Measurements on undoped BaN2Zr (P4/nmm) find a band gap of 1.97 eV (polycrystal, optical absorption edge). r²SCAN gives the C_N defect in tetragonal BaN2Zr in #122 (25% C) a computed largest E_g near the Fermi energy of 1.146 eV and a computed gap between the highest occupied and lowest unoccupied levels of 0.000 eV.
HSE06 predicts that the Cl_O defect (site 1 of 2) in rhombohedral MgMn2O6Sn in #146 (1 in 24) has a computed largest E_g near the Fermi energy of 1.568 eV, a computed gap between the highest occupied and lowest unoccupied levels of 1.568 eV, a total spin moment per cell of 33 μ_B and a largest local magnetic moment (spin contribution) of 4.316 μ_B.
In experiments on Mg0.25Zn0.75O (alloy, wurtzite, P63mc), the band gap is 3.8 eV (film, 300 K, optical absorption). HSE06 predicts that orthorhombic MgO4Zn3 in #26 has a computed largest E_g near the Fermi energy of 3.020 eV and a computed gap between the highest occupied and lowest unoccupied levels of 3.020 eV.
RS-DDH predicts that the Ni_Li defect in monoclinic FeLiO4Si in #7 (1 in 4) has a computed largest E_g near the Fermi energy of 2.814 eV, a computed gap between the highest occupied and lowest unoccupied levels of 2.814 eV, a total spin moment per cell of 21 μ_B and a largest local magnetic moment (spin contribution) of 4.028 μ_B.
HSE06 gives trigonal CdMgSe4Zn2 in #156 a computed largest E_g near the Fermi energy of 2.084 eV and a computed gap between the highest occupied and lowest unoccupied levels of 2.084 eV.
DD-RSH-CAM gives the S_Se defect (next to 6 Ge) in monoclinic Ge5Se2Sn2Te5 in #8 (1 in 6) a computed largest E_g near the Fermi energy of 0.578 eV and a computed gap between the highest occupied and lowest unoccupied levels of 0.578 eV.
Experimentally, undoped In2Ge2O7 (C2/m) has a band gap of 4.43 eV. r²SCAN-L gives the Re_Ge defect in thortveitite-type indium germanate in #12 (1 in 8) (remark: doubtful: the moment doesn't fit the electron count, so bands are partly filled on this k-mesh) a computed largest E_g near the Fermi energy of 1.880 eV and a computed gap between the highest occupied and lowest unoccupied levels of 0.000 eV.
HISS predicts that a sheet of Ge2PtS2Te2 has a computed largest E_g near the Fermi energy of 1.721 eV and a computed gap between the highest occupied and lowest unoccupied levels of 1.721 eV.
HSE06 gives trigonal Ag2F6Pd in #162 a computed largest E_g near the Fermi energy of 2.187 eV and a computed gap between the highest occupied and lowest unoccupied levels of 2.187 eV.
HSE06 gives a neutral In interstitial in InCuFe2Se4 in I-42m (32-atom cell) a computed largest E_g near the Fermi energy of 0.249 eV, a computed gap between the highest occupied and lowest unoccupied levels of 0.249 eV, a total spin moment per cell of 1 μ_B and a largest local magnetic moment (spin contribution) of 3.509 μ_B.
As measured, undoped BaAg2GeS4 (I-42m) has a band gap of 2.02 eV (powder, UV-Vis-NIR diffuse reflectance). vdW-DF2 predicts that a neutral Ag-on-Ba antisite in BaAg2GeS4 in I222 (32-atom cell) has a computed largest E_g near the Fermi energy of 0.671 eV and a computed gap between the highest occupied and lowest unoccupied levels of 0.000 eV.
In the lab, undoped In2S3 (I41/amd) shows a band gap of 2.1 eV. HSE06 gives the Se_S defect (2-fold site) in tetragonal indium sulfide in #109 (1 in 18) a computed largest E_g near the Fermi energy of 2.828 eV and a computed gap between the highest occupied and lowest unoccupied levels of 2.828 eV.
In the lab, Mg2GeO4 (spinel, Fd-3m) shows an optical gap of 5.1 eV (film, spectroscopic ellipsometry). GW (G₀W₀@r²SCAN) gives the Nb_Ge defect in orthorhombic magnesium orthogermanate in #74 (1 in 4) a computed largest E_g near the Fermi energy of 2.951 eV and a computed gap between the highest occupied and lowest unoccupied levels of 1.829 eV.
HSE06 predicts that cubic Hf3O8Si in #215 has a computed largest E_g near the Fermi energy of 6.037 eV and a computed gap between the highest occupied and lowest unoccupied levels of 6.037 eV.
OFR2 predicts that Ga substituting for In (next to 4 As) in In2Al2PAs3 in Pmm2 (1 in 8) has a computed largest E_g near the Fermi energy of 1.115 eV and a computed gap between the highest occupied and lowest unoccupied levels of 1.115 eV.
HSE06 gives the Cd_V defect in triclinic BaO14P4V2 in #2 (1 in 4) (remark: doubtful) a computed largest E_g near the Fermi energy of 2.141 eV.
DSH predicts that the Sb_P× defect in orthorhombic Al3P2Sb in #44 (54-atom cell) has a computed largest E_g near the Fermi energy of 1.500 eV and a computed gap between the highest occupied and lowest unoccupied levels of 1.500 eV.
Experimentally, undoped BiO2 (monoclinic, C2/c) has an optical gap of 2.0 eV (powder, UV-Vis diffuse reflectance). r²SCAN predicts that bismuth-site iridium (6-fold site) in BiO$_{2}$ (bismuth tetroxide) in P$\bar{1}$, #2 (1-in-12 replacement) has a computed largest E_g near the Fermi energy of 0.346 eV and a computed gap between the highest occupied and lowest unoccupied levels of 0.134 eV.
r²SCAN gives the V_O× defect (next to 2 Ge and 1 Si) in monoclinic Ge2HfO8Si in #12 (24-atom cell) a computed largest E_g near the Fermi energy of 2.483 eV and a computed gap between the highest occupied and lowest unoccupied levels of 2.483 eV.
As measured, TiO2 (Pbcn) has a band gap of 3.18 eV (powder, nanostructure, valence-loss EELS and UV-VIS diffuse reflectance). PBEsol gives the La_Ti defect in α-PbO2-type titanium dioxide (1 in 8) a computed largest E_g near the Fermi energy of 2.400 eV and a computed gap between the highest occupied and lowest unoccupied levels of 0.000 eV.
HSEsol predicts that the O_i× defect in trigonal Co2F6Pb in #162 (27-atom cell) (remark: doubtful) has a computed largest E_g near the Fermi energy of 2.002 eV.
TPSS gives the Y_Sr defect (site 3 of 3) in cubic BaO24Sr7Ti8 in #221 (1 in 7) a computed largest E_g near the Fermi energy of 2.123 eV and a computed gap between the highest occupied and lowest unoccupied levels of 0.000 eV.
LDA gives orthorhombic Cd6SSe2Te3 in #25 a computed largest E_g near the Fermi energy of 0.233 eV and a computed gap between the highest occupied and lowest unoccupied levels of 0.233 eV.
r²SCANh predicts that the Zn_Ga defect (site 2 of 2) in orthorhombic BaGa4O7 in #31 (1 in 16) (remark: doubtful: the cell isn't fully relaxed) has a computed largest E_g near the Fermi energy of 3.344 eV, a computed gap between the highest occupied and lowest unoccupied levels of 0.952 eV, a total spin moment per cell of 1 μ_B and a largest local magnetic moment (spin contribution) of 0.431 μ_B.